Calculated properties

According to DFT (PBE), Sn3Ge5 [P3m1] (-1% uniaxial strain along [1-100]) has a lattice constant a of 4.278 Å, a lattice constant c of 28.30 Å, a density of 5.290 g/cm³, a mean distance to the nearest neighbour of 2.587 Å, a shortest distance from Sn to its first shell of neighbours of 2.646 Å and a longest distance from Sn to its first shell of neighbours of 2.858 Å.

According to DFT (PBEsol), ZnMnS2 [Cm] (+1.5% (001) biaxial strain, out-of-plane dimension fixed) has a hole mass (harmonic mean over directions) of 1.317 m_e, a largest spin moment on one atom of 4.044 μB, an energy relative to the unstrained cell of 3.679 meV/atom and a mean in-plane stress, positive in tension of 2.098 GPa.

At the r2SCAN meta-GGA level, Ni2SiO4 [Fd-3m] (spins ferromagnetic) shows a largest spin moment on one atom of 1.645 μB. In experiments on Ni2SiO4 (Pnma), the ordered moment is 2.03 μB (for Ni, 2 K, neutron powder diffraction).

At the DFT-LDA level, Al3BN4 [P3m1] (at p = 4 GPa) shows a volume of 9.0 Å³/atom.

According to PET-OMat-S (machine-learned potential), NiAgCu2 [P-3m1] has a shear modulus (Hill average) of 46.24 GPa, a Young's modulus (Hill average) of 124.6 GPa, an elastic constant C11 of 211.1 GPa, an elastic constant C12 of 117.2 GPa, an elastic constant C13 of 88.17 GPa and an elastic constant C33 of 217.7 GPa.

At the DFT (PBE) level, ZnMgO2 [R3m] shows a formation energy of -2.01 eV/atom.

According to WC, antiperovskite PdCu3N ((110) biaxial strain, ε = +1.5%) has a density of states within about 0.2 eV of the Fermi level of 0.101 states/eV per atom and an energy relative to the unstrained cell of 3.435 meV/atom.

At the r2SCAN meta-GGA level, Ga2Ca5As6 [Pbam] ((100) biaxial strain, ε = -1.2%) shows a longest distance from Ga to its first shell of neighbours of 2.677 Å and a strain normal to the (100) plane of 0.534 %.

According to DFT (PBEsol), a sheet of WNbS4 (both in-plane lattice constants changed by +4%) has a work function of 6.02 eV.

At the DFT (PBE) level, AlSc4N5 [R-3m] (-1.5% [11-20] uniaxial strain) shows a mean transverse strain of 0.327 %.

At the DFT (PBE) level, a sheet of LuYCl6 (both in-plane lattice constants changed by +3%) shows a calculated smallest direct gap of 5.252 eV.

At the r2SCAN meta-GGA level, Si3C2Ge [Cm] ((001) biaxial strain, ε = -0.75%) shows a lattice constant a of 12.01 Å, a lattice constant b of 3.269 Å, a lattice constant c of 8.340 Å, a density of 3.820 g/cm³, a mean distance to the nearest neighbour of 1.973 Å and a shortest distance from Si to its first shell of neighbours of 1.878 Å.

At the HSE06@PBE level, SnBr2 (stannous bromide) [Pnma] ((001) biaxial strain, ε = -3.6%) shows a calculated band gap of 2.96 eV. Measurements on unstrained SnBr2 (Pnma) find a band gap of 3.4 eV (powder, 300 K, diffuse reflectance).

At the SevenNet-l3i5+D3(BJ) (machine-learned potential) level, CuP2 (copper diphosphide) [P21/c] ((010) biaxial strain, ε = -0.5%) shows an energy relative to the unstrained cell of 0.279 meV/atom and a mean in-plane stress, positive in tension of -0.611 GPa.

At the TPSS level, L12 FeNi3 [Pm-3m] shows a formation energy of -0.08 eV/atom.

According to MACE-MPA-0 (machine-learned potential), SnSiO3 [R32] (remark: without LO-TO splitting) has a highest zone-center phonon of 730 cm-1.

According to DFT-LDA, AlScN2 [P4/mmm] has a bulk modulus of 241 GPa.

According to DFT (PBEsol), RbBr3 [I4/mmm] has a formation energy of -0.79 eV/atom. As measured, RbBr3 (Pnma) has a formation enthalpy of -100 kcal/mol (298 K).

At the PET-MAD-S 1.6+D3(BJ) (machine-learned potential) level, HfCl4 (hafnium(IV) chloride) [P2/c] (-2% [001] uniaxial strain) shows a volume of 27.0 Å³/atom. Experiment gives unstrained HfCl4 (P2/c) a volume of 27.35 Å³/atom (diffraction).

According to DFT (PBE), CoAu3AgCd3 [P4mm] has a density of states within about 0.2 eV of the Fermi level of 0.557 states/eV per atom, a spin polarisation near the Fermi level of -47.58 % and a largest spin moment on one atom of 1.510 μB.

At the PBE0@PBE level, Ge4SSe2Te [Pm] (Pm order with 22% unlike pairs) shows a calculated band gap of 1.63 eV.

At the AM05 level, BiLi2F5 [I4/m] shows a volume of 16.2 Å³/atom.

At the DFT (PBE) level, PtWHf2Si4 [Pm] shows a volume of 16.4 Å³/atom.

According to PBE+D3(BJ), CuSbF2Br2 [P4mm] has a volume of 19.7 Å³/atom.

According to DFT-LDA, Zn3InGaO6 [R3m] has a volume of 11.5 Å³/atom.

At the DFT (PBEsol) level, CuPt-ordered In2PAs [R3m] (+0.5% [0001] uniaxial strain) shows a calculated band gap of 0.00 eV.

According to MACE-MPA-0 (machine-learned potential), CeVO3 (cerium(III) vanadium(III) oxide) [Pm-3m] has a volume of 12.1 Å³/atom. Measurements on CeVO3 (Pm-3m) find a volume of 11.86 Å³/atom (diffraction).

According to HSE06@PBE, GeSi2O6 [C2] (+3% biaxial strain in the (001) plane) has a calculated smallest direct gap of 6.790 eV.

According to r2SCAN meta-GGA, MoSi2-type AlAu2 [I4/mmm] has a lowest optical phonon at the zone centre (negative if imaginary) of 86.24 cm⁻¹.

According to DFT (PBE), Bi2VBa [I4/mmm] has a density of 7.718 g/cm³, a mean distance to the nearest neighbour of 3.126 Å, a lattice constant a of 4.507 Å, a lattice constant c of 25.68 Å and a mean distance from the V site to its 4 nearest neighbours of 2.859 Å.

At the MACE-MPA-0 (machine-learned potential) level, SnGe2SiO8 [Pm] (remark: without LO-TO splitting) shows a highest zone-center phonon of 821 cm-1.

At the PET-OMat-S (machine-learned potential) level, TiGe [F-43m] (remark: doubtful: the cell is unstable against strain in DFT) shows an elastic constant C11 of 55.56 GPa, an elastic constant C12 of 61.91 GPa and an elastic constant C44 of -8.68 GPa.